Computed values

[r2SCAN meta-GGA] La4Co3RuSi4 (P-4m2): volume = 20.5 Å³/atom
[r²SCAN+rVV10] WMo3Te2Se4S2 (P3m1): volume = 21.1 Å³/atom
[r2SCAN meta-GGA] CsNa3TiO4 (P-1): volume = 16.5 Å³/atom
[r²SCAN+rVV10] CsMnInTe3 (C2/c): volume = 38.7 Å³/atom [experiment: volume = 38.62 Å³/atom (293 K, diffraction)]
[r2SCAN meta-GGA] KIr2F11 (I4/mcm): volume = 17.1 Å³/atom
[r2SCAN meta-GGA] ErRhB4 (Pbam): volume = 10.0 Å³/atom
[r2SCAN meta-GGA] Ta2V3Cu (P6_3/mmc): volume = 14.6 Å³/atom
[r²SCAN+rVV10] In2SnTe4 (P-42m): volume = 39.4 Å³/atom
[r2SCAN meta-GGA] YZrP2 (R-3m): volume = 20.4 Å³/atom
[r2SCAN meta-GGA] PdGe (P6_3/mmc): volume = 16.8 Å³/atom [experiment: PdGe (Pnma): volume = 15.75 Å³/atom (diffraction)]
[r2SCAN meta-GGA] ZrCuAgZn (F-43m): volume = 16.2 Å³/atom
[r2SCAN meta-GGA] Fe2NiGe2 (Pmma): volume = 13.2 Å³/atom
[r2SCAN meta-GGA] CaNiAs2 (Cmcm): volume = 18.7 Å³/atom
[r2SCAN meta-GGA] Sr5Ag (P4/mmm): volume = 46.6 Å³/atom
[r²SCAN+U+rVV10] Ni2MnCl6 (C2/m): volume = 20.9 Å³/atom
[r2SCAN meta-GGA] V3Cr2Al2 (R-3m): volume = 13.7 Å³/atom
[r2SCAN meta-GGA] InTi3N2 (P63/mmc): volume = 12.7 Å³/atom
[r2SCAN meta-GGA] BaAgGa2Sn (Imm2): volume = 24.9 Å³/atom
[r2SCAN meta-GGA] FrLa2F7 (Cmmm): volume = 21.4 Å³/atom
[r2SCAN meta-GGA] Mg2RhSn2 (C2/m): volume = 21.4 Å³/atom
[r2SCAN meta-GGA] La3In2 (P4/mbm): volume = 34.3 Å³/atom
[r2SCAN meta-GGA] TiTaNb6 (Amm2): volume = 17.9 Å³/atom
[r2SCAN meta-GGA] Rh7Sb (Fm-3m): volume = 14.4 Å³/atom
[r2SCAN meta-GGA] La3Pt5Zn6 (Pmmn): volume = 19.1 Å³/atom